Simulation summary

Rb2BaSrI6 (space group R3, #146) was studied in GGA-PBEsol, where its volume per atom equals 51 Å^3/atom. Ba4Ge3O10 (space group I4/mmm, #139) (-1.5% [110] uniaxial strain) was studied in HSE, where its volume per atom equals 13 Å^3/atom. Measurements on unstrained LiF (Fm-3m) find a volume of 8.17 Å³/atom (diffraction). Within GGA-PBEsol, LiF (space group Fm-3m, #225) (biaxial ε∥ = -0.8%, (110) plane) is found to have a volume per atom of 8 Å^3/atom. Measurements on SiSe2 (Ibam) find a volume of 28.28 Å³/atom (diffraction). Within rev-vdW-DF2, SiSe2 (space group Pa-3) is found to have a volume per atom of 20 Å^3/atom. SnGe3STe3 (space group Pm, #6) was studied in MACE-MPA-0 (machine-learned potential), where its volume per atom equals 28 Å^3/atom. TiSi3C4 (space group R3m) (at 8 GPa) was studied in GGA-PBEsol, where its volume per atom equals 11 Å^3/atom. In experiments on unstrained AuCu (P4/mmm), the volume is 14.39 Å³/atom (diffraction). Within r²SCAN, tetra-auricupride (AuCu) (-1% [100] uniaxial strain) is found to have a volume per atom of 15 Å^3/atom. Within DFT-LDA, YCuIn (space group P-62m) is found to have a volume per atom of 20 Å^3/atom. ordered Ga0.5Al0.5P (space group Cm, #8) was studied in HSE, where its volume per atom equals 20 Å^3/atom. Gd3ScO (space group Pm-3m) was studied in HISS (remark: not the ground state), where its volume per atom equals 25 Å^3/atom. Mg2ZnSTe2 (space group Imm2, #44) was studied in mBEEF, where its volume per atom equals 28 Å^3/atom. Within PET-MAD-S 1.6 (machine-learned potential), GaIn4P2As3 (space group I-4m2, #119) is found to have a volume per atom of 26 Å^3/atom. GaAlTeSSe (space group P1, #1) was studied in MACE-MPA-0 (machine-learned potential), where its volume per atom equals 27 Å^3/atom. ordered Cu5Sn0.5Ge0.5 (space group C2/m, #12) was studied in PET-OMat-S (machine-learned potential), where its volume per atom equals 13 Å^3/atom. Within DFT-LDA, Sn2SiC3 (space group Imm2, #44) is found to have a volume per atom of 13 Å^3/atom. D019 Ni3In was studied in HSE (remark: doubtful), where its volume per atom equals 13 Å^3/atom.